Calculated properties

| Formula | Symmetry | Case | Theory | Remark | Result | experiment |
|---|---|---|---|---|---|---|
| CuNi₄Se₈(001) | F4̄3m, no. 216 | d_slab = 9.9 Å | DFT-LDA | - | density of states N(E) averaged over approximately EF ± 0.2 eV 0.570 states/eV per atom | - |
| AgAl₂PtTi₂ | P6̄m2, no. 187 | - | MVS | - | density of states N(E) averaged over approximately EF ± 0.2 eV 0.804 states/eV per atom | - |
| Ca₆IrSr₂(111) | Fm3̄m, no. 225 | d_slab = 13.0 Å | r2SCAN+SOC | doubtful | density of states N(E) averaged over approximately EF ± 0.2 eV 0.844 states/eV per atom | - |
| Pd7AlGe2 | I4/mmm | - | HISS | - | density of states N(E) averaged over approximately EF ± 0.2 eV 0.228 states/eV per atom | - |
| Pd8GaTe2 | P-1 | (010) surface, 12.0 Å film | r2SCAN meta-GGA | - | density of states N(E) averaged over approximately EF ± 0.2 eV 0.497 states/eV per atom | - |
| Ag₉Cu | C2/m, no. 12 | - | DFT (PBEsol) | - | density of states N(E) averaged over approximately EF ± 0.2 eV 0.273 states/eV per atom | - |
| FePd₃ | R3̄m, no. 166 | - | DFT (PBEsol) | - | density of states N(E) averaged over approximately EF ± 0.2 eV 0.982 states/eV per atom; Fermi-surface average of vF 3.645 10⁵ m/s; near-EF spin polarization -23.93 %; largest local magnetic moment (spin contribution) 3.032 μ_B | FePd3 (Cu3Au (L1_2) type, ordered, Pm-3m): ordered moment = 3 μB (for Fe, extrapolated to 0 K, neutron diffraction and magnetization) |
| Ba6PN2 | C2/m | (010) surface, 6.2 Å film | HSE06 hybrid DFT | - | density of states N(E) averaged over approximately EF ± 0.2 eV 0.385 states/eV per atom | - |
| CoCu₂O₂S₂Sr₂ | I4/mmm, no. 139 | - | r2SCAN meta-GGA | doubtful: the run may have ended in a false, metastable or unconverged electronic or spin state | density of states N(E) averaged over approximately EF ± 0.2 eV 0.242 states/eV per atom; near-EF spin polarization -75.84 %; largest local magnetic moment (spin contribution) 2.017 μ_B | ordered moment = 3.81 μB (for Co, powder neutron diffraction) |
| AlPt₅Zn₂(100) | Pbam, no. 55 | d_slab = 10.8 Å | r2SCAN meta-GGA | - | density of states N(E) averaged over approximately EF ± 0.2 eV 0.460 states/eV per atom | - |
| AlTi₃Zn(010) | Cmcm, no. 63 | d_slab = 10.3 Å | HSE12 | - | density of states N(E) averaged over approximately EF ± 0.2 eV 0.842 states/eV per atom | - |
| IrMnTi₄ | - | (110) slab, ca. 8 Å thick, outermost iridium exchanged for platinum | HSE06 hybrid DFT | - | density of states N(E) averaged over approximately EF ± 0.2 eV 0.551 states/eV per atom | - |
| IrRh₂Zn₃Zr₃(101̄0) | P6̄2m, no. 189 | d_slab = 12.6 Å | DFT (PBEsol) | - | density of states N(E) averaged over approximately EF ± 0.2 eV 0.701 states/eV per atom | - |
| Ag₃Al₄(112̄0) | R3̄m, no. 166 | d_slab = 7.4 Å | DFT (PBEsol) | doubtful | density of states N(E) averaged over approximately EF ± 0.2 eV 0.446 states/eV per atom | - |
| Bi₂InSbTe₆(010) | Imm2, no. 44 | d_slab = 6.3 Å | DFT (PBEsol) | - | density of states N(E) averaged over approximately EF ± 0.2 eV 0.360 states/eV per atom | - |
| AlSc₂Y(110) | P4mm, no. 99 | d_slab = 11.7 Å | WC | - | density of states N(E) averaged over approximately EF ± 0.2 eV 1.431 states/eV per atom | - |
| Mg3Sc4Ru | P4/mmm | - | HSE06 hybrid DFT | - | density of states N(E) averaged over approximately EF ± 0.2 eV 0.383 states/eV per atom | - |
| InSr₄Zn | - | (110) slab, with a thickness of about 8 Å | HSE12+SOC | - | density of states N(E) averaged over approximately EF ± 0.2 eV 0.674 states/eV per atom | - |
| AuCaPtSr(110) | F4̄3m, no. 216 | d_slab = 5.1 Å | r2SCAN+rVV10 | doubtful | density of states N(E) averaged over approximately EF ± 0.2 eV 0.433 states/eV per atom | - |
| NiPd₂Sb₆(101̄0) | P3̄1m, no. 162 | d_slab = 11.4 Å | DFT (PBEsol) | - | density of states N(E) averaged over approximately EF ± 0.2 eV 0.550 states/eV per atom | - |
| Hf₅MoRu₄ | P4/mmm, no. 123 | - | r2SCAN meta-GGA | - | density of states N(E) averaged over approximately EF ± 0.2 eV 0.431 states/eV per atom | - |
| Al₃MnNi₂ | - | (110) slab, ca. 8 Å thick, outermost aluminum exchanged for zinc | HSEsol | - | density of states N(E) averaged over approximately EF ± 0.2 eV 0.294 states/eV per atom; largest local magnetic moment (spin contribution) 4.141 μ_B | - |
| Ni₂Sc₂Zn | - | (010) slab, ~8 Å thick, indexed on the ordered crystal's axes, outermost Ni replaced by Pt | HISS | - | density of states N(E) averaged over approximately EF ± 0.2 eV 0.496 states/eV per atom; near-EF spin polarization 17.60 %; largest local magnetic moment (spin contribution) 0.363 μ_B | - |
| η-Mn3N2 | I4/mmm | (101) surface, 10.9 Å film | r2SCAN meta-GGA | not the ground state | density of states N(E) averaged over approximately EF ± 0.2 eV 0.555 states/eV per atom; near-EF spin polarization 7.59 %; largest local magnetic moment (spin contribution) 3.688 μ_B | - |